Simulation summary

compound, space group, case, experiment, method, remark, result
manganese disilicide, P6_422, -, -, r2SCAN, without LO-TO splitting, highest Γ-point phonon frequency 477 1/cm
Ba9SeTe2, C2/m, -, -, PET-OMAD-S (machine-learned potential), -, heat of formation -0.83 eV atom⁻¹
AgCuGeS4Zn, I-4, [110]–[001] shear strain: +3.38%, -, HISS, -, lowest zone-centre optic mode frequency (negative when imaginary) 65.31 1/cm
La-Pt compound LaPt3, Pm-3m, -, a = 4.074 Å (diffraction), r2SCAN, -, calculated density 16.06 g cm⁻³; average nearest-neighbor distance 2.980 Å; a-axis length 4.215 Å; mean distance between the platinum site and the 12 closest atoms 2.980 Å
full-Heusler HfPd2Sn, -, "(001) biaxial strain, ε = -1.6%", -, BEEF-vdW, -, cell volume per atom 18.3 Å^3/atom
Ga2AlN3 (gallium aluminum nitride), P3m1, -, -, PET-MAD-S 1.6+D3(BJ) (machine-learned potential), -, cell volume per atom 11.0 Å^3/atom
Mn-Co-Zn compound Mn2CoZn, P4mm, "(100) biaxial strain, ε = -0.75%", -, PBEsol, doubtful, net magnetization 0.36 Bohr magnetons per atom
Y6Al2C (yttrium aluminum carbide), Fm-3m, in the unit cell of Y6Al2O, -, PBEsol, -, ρ(300 K) 67.2 micro-ohm cm